First-principles data

delafossite CuCrO₂ (start: r²SCAN) was studied in spin-polarised G0W0 from r²SCAN, where its margin from the conduction edge up to the lowest empty d level by G0W0 from r2SCAN equals 0.00 eV.
anti-K2NiF4-type Ca₄P₂O was studied in the RPA on formation and cohesion (on r²SCAN's orbitals), where its cohesive energy by the RPA equals 4.04 eV per atom and its formation energy by the RPA equals -1.85 eV per atom.
Fe₃GaGe₂ [#191] was studied in PBEsol+DMFT at 600 K with a fixed double counting, where its magnetic ions' share of the states at the poorer edge of the gap by DMFT, taken as 0 if there is no gap or a wide band sets it equals 0.00 %.
Within r²SCAN+rVV10, CsNdCdTe3 [Cmcm] (remark: 4f levels left out) is found to have a computed band gap of 1.77 eV.
Within r²SCAN+rVV10, the (101̄0) facet of PF₅ [#194] is found to have a surface energy of 0.11 J/m².
Within r²SCAN+rVV10, ordered SnTe₀.₂₅S₀.₇₅ [#6] is found to have a density of 5.42 g/cm³, an energy above competing phases of 32 meV/atom and a cohesive energy of 3.63 eV/atom.
As measured, SiC (phase not stated) has a bulk modulus of 234 GPa. Within r²SCAN+rVV10, 27R-SiC is found to have a bulk modulus of 230 GPa.
La3CoSi2 [Pnma] was studied in r2SCAN (remark: the magnetic order is undecided), where its largest atomic moment equals 1.10 μB, its magnetisation equals 0.00 T, its size of the spin polarisation at Fermi level equals 0.00 % and its lead of parallel spins over the best other order equals -2 meV per magnetic atom.
Within r2SCAN, KSi₂O₄(OH) [#12] is found to have a computed band gap of 5.50 eV.
cristobalite-type BAsO₄ was studied in HSE06, where its computed least direct gap equals 7.26 eV.
Nb2SbO6F [Imma] was studied in r2SCAN, where its net magnetic moment equals 0.00 μB per atom.
Mg₂RhCu₃ [#166] was studied in r2SCAN, where its volume equals 14.4 Å³ per atom.
Within r2SCAN, Cu₄GaSn [#187] is found to have a density of 8.65 g/cm³, an energy above competing phases of 176 meV/atom, a cohesive energy of 3.51 eV/atom and a states at Fermi level of 0.25 per eV per atom.
In the lab, BaNiO3 (P63/mmc) shows a volume of 13.20 Å³/atom (diffraction). 2H-BaNiO₃ was studied in r²SCAN+U, where its volume equals 13.2 Å³ per atom.
double perovskite Ba₂CoReO₆ was studied in r2SCAN, where its magnetisation equals 0.00 T.
MgB₂O₄ [#15] (compare: mixture) was studied in BEEF-vdW against the same mixture relaxed again, where its energy in BEEF-vdW above the mixture of its competing phases equals 66 meV per atom.
BaPt2In4 [Pnma] was studied in r2SCAN, where its bulk modulus equals 71 GPa.
Within r2SCAN, Li₂AgSb [#216] is found to have a shear modulus of 24 GPa and a Young's modulus of 63 GPa.
LiBeAsO₄ [#82] was studied in diffusion Monte Carlo on cohesion (with LDA's fixed nodes, against r²SCAN), where its correction by diffusion Monte Carlo to the cohesive energy equals 0.03 eV per atom.
The (010) facet of NbNiAl [#74] was studied in r2SCAN, where its surface energy equals 2.60 J/m².
Within r2SCAN, Ti₄GeSb₂ [#140] is found to have a shear modulus of 56 GPa and a Young's modulus of 140 GPa.
Within r2SCAN, the (0001) facet of Mn₂Co₃Si [#194] is found to have a surface energy of 2.12 J/m².
Measurements on HgGa2Te4 (I-4) find a density of 6.42 g/cm³ (direct experimental density, not x-ray). defect chalcopyrite HgGa2Te4 [I-4] was studied in r²SCAN+rVV10, where its density equals 6.34 g/cm³, its energy above competing phases equals -20 meV/atom and its cohesive energy equals 2.75 eV/atom.
The (331) surface of ScAu2In [Fm-3m] was studied in r2SCAN, where its work function equals 4.34 eV.
Within r2SCAN, YZr₃Al₈ [#160] (remark: the magnetic order is undecided) is found to have a net magnetic moment of 0.03 μB per atom.
Within r2SCAN, Tb₂NiGa₄Ge₂ [#139] is found to have a density of 7.96 g/cm³, an energy above competing phases of 8 meV/atom and a states at Fermi level of 0.34 per eV per atom.
ZnHfO₃ [#167] was studied in HSE06, where its computed band gap equals 5.25 eV.
Sm₂PdO₄ [#14] was studied in r2SCAN (remark: 4f moments left out), where its net magnetic moment equals 0.00 μB per atom.
Within r²SCAN+rVV10, GeAs2Te4 [R-3m] is found to have a bulk modulus of 37 GPa.
Within r2SCAN, Zr₂Rh₆B [#225] is found to have a shear modulus of 110 GPa and a Young's modulus of 285 GPa.
LiSi₃P₃ [#55] was studied in HSE06, where its computed band gap equals 1.89 eV.
Within r2SCAN, Al₂GeTe [#122] is found to have a Debye mean of the sound speeds of 3.18 km/s, a highest sound speed in any direction of 5.31 km/s, a lowest sound speed in any direction of 2.37 km/s, an acoustic impedance of a polycrystal of 19.8 MRayl and a least lattice thermal conductivity at 300 K by Cahill's model of 0.62 W/(m K).